First-principles data

In the lab, LaZrNO2 (Pnma) shows a band gap of 2.8 eV.
Q: What does r²SCAN+rVV10 give for LaZrNO₂ [Pmma]?
A: The theoretical bandgap is 1.71 eV.

Q: What does HSEsol give for Ta5VCr2 [I4/mmm] (+1.5% biaxial strain in the (110) plane)?
A: The theoretical bandgap is 0.00 eV.

Q: What does AM05 give for Ti₂FeGa [F4̄3m] (constrained to the Mn₂FeGa lattice)?
A: The theoretical bandgap is 0.00 eV.

Task: estimate the HISS result for IrCuC₄ [Cmmm].
Answer: theoretical bandgap 0.00 eV